Calculated properties

Crystal, Symmetry, Case, Functional, Remark, Result, measured
InGa₂Al₃N₆, "P3m1, No. 156", -, RPBE, -, directionally averaged hole effective mass (harmonic mean) 0.755 m_0, -
SrVFeO₄, "Cm, No. 8", -, r²SCAN, -, "calculated k-mesh bandgap (can be wider than the actual bandgap, values under 0.1 eV given as 0) 0.57 eV", -
PtCoNiAl, "P4mm, No. 99", -, GGA-PBE, -, density 11.18 g/cm³; avg. NN distance rNN 2.498 Å; length of lattice vector a 2.797 Å; mean bond length between the Pt site and its 14 nearest neighbours 2.770 Å, -
KGaF₄, "I-4m2, No. 119", -, GGA-PBE, -, C13 8.30 GPa; C33 25.48 GPa; C44 4.67 GPa; Poisson's ratio (Hill) 0.319; longitudinal wave speed cL in a polycrystal 3.080 km s⁻¹; polycrystalline transverse sound velocity 1.589 km s⁻¹, -
FeB₂O₄, "C2/c, No. 15", -, PBE+U, -, formation energy per atom -2.46 eV atom⁻¹, -
HfTiO4, I-4m2, +2.4% biaxial strain in the (001) plane, GGA-PBEsol, -, average volume per atom 12.8 Å^3/atom, -
HfPt₂SSe₅, -, "free-standing 2D crystal, -2% uniaxial strain along a shortest lattice vector", PW91, doubtful, E_vac − E_CBM 4.76 eV, -
SnHfS₄, -, free-standing 2D crystal, optB88-vdW, -, calculated energy band gap 0.23 eV, -
TiSiC₂, "P3m1, No. 156", -, GGA-PBEsol, -, incompressibility 190 GPa, -
Mg₂Cd₂S₃Se, "Cmmm, No. 65", -2% biaxial strain in the (010) plane, GGA-PBE, doubtful: the gap is so narrow that the bands may be crossed or inverted, calculated energy band gap 0.04 eV, -
CdMg₂Se₃, "P-3m1, No. 164", -, GGA-PBE, -, average volume per atom 21.9 Å^3/atom, -
HfNi5, F-43m, -, LDA, -, calculated energy band gap 0.00 eV, -
VBrCl, "Cm, No. 8", "+1% uniaxial strain along [100], other dimensions held", MACE-MPA-0+D3(BJ) (machine-learned potential), doubtful, E_strain 0.523 meV atom⁻¹; uniaxial stress (tension positive) 0.717 GPa, -
trigonal Te, -, -2.25% uniaxial strain along [11-20], GGA-PBE, doubtful: the gap is so narrow that the bands may be crossed or inverted, calculated smallest valence-to-conduction band gap at the same k-point 0.123 eV, unstrained Te (P3121): band gap = 0.33 eV
H₁₂CuSnN₂O₆, "P-1, No. 2", -3% biaxial strain in the (100) plane, PBEsol+D3, -, magnetization M 0.05 μB/atom, -
CdInAlO4, R3m, +1.6% biaxial strain in the (11-20) plane, GGA-PBEsol, -, average volume per atom 12.5 Å^3/atom, -
KFeCl₃, "Pnma, No. 62", +0.75% biaxial strain in the (010) plane, GGA-PBEsol, -, largest atomic spin magnetic moment 3.410 Bohr magnetons; E_strain 0.089 meV atom⁻¹; average of the two in-plane principal stresses (tension taken as positive) 0.353 GPa, "unstrained KFeCl3 (Pnma): ordered moment = 4.1 μB (for Fe, 4.2 K, neutron powder diffraction)"
HfSSe, "P3m1, No. 156", "-4.5% uniaxial strain along [0001], other dimensions held", PBE+D3(BJ), -, avg. NN distance rNN 2.571 Å; minimum first-shell coordination distance d_min of Hf 2.527 Å; maximum first-shell bond length around hafnium 2.658 Å, -
Ag₃As, "Pmm2, No. 25", -2% biaxial strain in the (001) plane, SCAN, -, DOS within ~0.2 eV of EF 0.288 states/eV per atom; mean carrier speed at the Fermi energy 8.219 10⁵ m/s, -
Na₂PtO₂, "Immm, No. 71", -1.2% biaxial strain in the (001) plane, GGA-PBEsol, -, electron effective mass 0.84 m_0, -
Sn4S7Se, R3m, -, GGA-PBE, -, average volume per atom 24.8 Å^3/atom, -
In₃GaN₄, "Pm, No. 6", +3.6% shear strain between [010] and [100], r²SCAN, -, avg. NN distance rNN 2.053 Å; minimum first-shell coordination distance d_min of Ga 1.951 Å; maximum first-shell bond length around gallium 2.047 Å, -
Y₂Te₂S, "R-3m, No. 166", -, MACE-MPA-0+D3(BJ) (machine-learned potential), without LO-TO splitting, top zone-centre optical mode 233 cm-1, -
GaAlP₂, "P3m1, No. 156", at 4 GPa, PET-OMAD-S (machine-learned potential), -, lowest zone-center optical phonon frequency (negative if imaginary) 61.29 cm-1, -
La₂Cl₃I₃, "Amm2, No. 38", -0.75% uniaxial strain along [100], PBE+D3(BJ), -, length of lattice vector a 9.379 Å; b-axis length 4.324 Å; lattice parameter c 12.35 Å; density 5.073 g/cm³; avg. NN distance rNN 3.028 Å; minimum first-shell coordination distance d_min of I 3.265 Å, -
rock-salt SrSe, Fm-3m, -, r²SCAN, -, average volume per atom 30.9 Å^3/atom, volume = 30.23 Å³/atom (diffraction)
In3P2Sb, Imm2, -, BLYP, -, lowest zone-center optical phonon frequency (negative if imaginary) 50.60 cm-1, -
BiAsCr₂O₆, "R3, No. 146", -, r²SCAN, -, largest atomic spin magnetic moment 2.897 Bohr magnetons, -
IrNiSi₄, "R-3m, No. 166", -, GGA-PBEsol, -, formation energy per atom -0.51 eV atom⁻¹, -
Pt₃PdSi₄, "Pm, No. 6", +1.2% biaxial strain in the (100) plane, GGA-PBEsol, -, maximum first-shell bond length around palladium 2.923 Å; out-of-plane strain ε⊥ for the (100) orientation -1.084 %, -
Sr2ZrNbO6, P4/mmm, -, SevenNet-0 (machine-learned potential), -, incompressibility 157 GPa, -
Cd2BiCl, R3m, -, PW91, doubtful, mean carrier speed at the Fermi energy 3.405 10⁵ m/s, -